crystal, space group, system, theory, volume [Å³/atom], lab value
MgAlPSe, #160, -, HSE06, 23, -
VAu₄, #139, -3% (001) biaxial strain, r2SCAN-L, 17, -
Ta₃Nb₅Pt₂, #38, -, PBEsol, 17, -
CaPbMo₂O₈, #82, -, LDA, 13, -
Ba₄SrN₂S₂, #12, -, HSE06, 29, -
NbWV₂Si₄, #25, -, r²SCAN, 14, -
NiAs-type titanium monoselenide, #194, +2% (11-20) biaxial strain, r²SCAN, 18, unstrained TiSe (P63/mmc): volume = 17.06 Å³/atom (diffraction)
Mg₃SnO, #221, -, r²SCAN, 16, -
MgZn3Se4, P3m1, -, BLYP, 26, -
Sc₂ZrZn, #123, -, PET-MAD-S 1.6 (machine-learned potential), 21, -
AlBN₂, #115, -, r²SCAN, 8, -
germanium dioxide, #5, -, PBEsol, 16, GeO2 (P42/mnm): volume = 9.22 Å³/atom (diffraction)
wurtzite BeO, P63mc, at 4 GPa, r²SCAN, 7, BeO (P63mc) at ambient pressure: volume = 6.90 Å³/atom (diffraction)
graphite (carbon), #194, under uniaxial strain of +1% in the [1-100] direction, vdW-DF3-opt1, 9, unstrained C (P63/mmc): volume = 8.82 Å³/atom (diffraction)
SnHfS₂Se₂, #156, -, r2SCAN+rVV10, 24, -
PdPtSn4, P4/mmm, -, r2SCAN+SOC, 23, -